hexagonal Ga2S3: calculated and measured properties

Lattice constant c. In the lab it is 18.04 Å (diffraction structure determination). Calculations give 18.14 Å with HSE06, 18.02 Å with PBEsol and 18.14 Å with r2SCAN.

Lattice constant a. Measurements give 6.385 Å (diffraction structure determination). Calculations give 6.476 Å with r2SCAN, 6.407 Å with PBEsol and 6.506 Å with HSE06.